DFT results

G0W0@HSE06 predicts that Sc₂SiI₂ in R-3m, #166 (start: HSE06) has a minimum direct G0W0 band gap (HSE06 starting point) of 1.19 eV and a minimum direct gap minus fundamental gap (G0W0 on HSE06) of 0.65 eV.

r2SCAN+rVV10 predicts that CoSn₄ in P4/nbm, #125 has a calculated density of 8.09 g/cm^3, a cohesive energy per atom of 3.72 eV per atom and a N(EF) of 0.368 per eV per atom.

HSE predicts that KPd4F12 in R-3 has a calculated min. direct gap of 1.95 eV.

r2SCAN+rVV10 gives Ba₅Bi₂O₂ in C2/m, #12 an atomic volume of 40 Å³/atom.

r²SCAN predicts that a B2 AgF(110) slab has a surface formation energy of 0.4 J m-2.

r²SCAN predicts that ScGa₂ in Cmmm, #65 has a magnetic moment of 0.0 μB/atom.

r²SCAN gives Hf₅N₂ in R-3m, #166 a calculated density of 13.24 g/cm^3, an energy above the lowest-energy combination of other phases of 47 meV atom⁻¹, a cohesive energy per atom of 7.05 eV per atom and a N(EF) of 0.86 per eV per atom.

r2SCAN+rVV10, from the optical spectrum gives Ti₄GaC₂ in Cmcm, #63 a Drude plasma energy ħω_p of 3.40 eV.

PBEsol, with HSE06's band energies predicts that Rb₂Ag₂SnTe₄ in Fmm2, #42 has an ambipolar mobility of 68.8 cm² V⁻¹ s⁻¹.

G0W0@r2SCAN predicts that Y₂PdSe in Cmcm, #63 has a τe at 2 eV (G₀W₀) of 4.3 fs, an inelastic mean free path of electrons at 2 eV from one-shot GW of 1.5 nm, an inelastic mean free path of electrons at 5 eV from one-shot GW of 0.5 nm, a quasihole lifetime at 2 eV from one-shot GW of 5.0 fs and a G0W0 hole inelastic mean free path at 2 eV of 1.2 nm.

r2SCAN+U predicts that Ba2CuGe2O7 in P-421m (remark: without LO-TO splitting) has a highest optical phonon frequency at Γ of 827 cm^-1. In the lab, it shows a highest zone-centre phonon of 844 cm⁻¹ (single crystal, 7 K, polarized infrared reflectivity).

r2SCAN+U gives MgMn4O8 in P-1 a shear elastic modulus of 62 GPa and a modulus of elasticity of 157 GPa.

r²SCAN predicts that inverse trirutile Cr2WO6 in P42/mnm (remark: without LO-TO splitting) has a highest optical phonon frequency at Γ of 848 cm^-1.

r²SCAN gives Cr3Si-type V₃Pt a calculated density of 10.48 g/cm^3, an energy above the lowest-energy combination of other phases of -22 meV atom⁻¹, a cohesive energy per atom of 5.42 eV per atom and a N(EF) of 1.03 per eV per atom.

r²SCAN gives NaAlP₂S₆ in Fdd2, #43 an atomic volume of 24 Å³/atom.

r²SCAN predicts that a CuCd₂AlS₄(110) slab in I-4, #82 has a surface formation energy of 0.8 J m-2.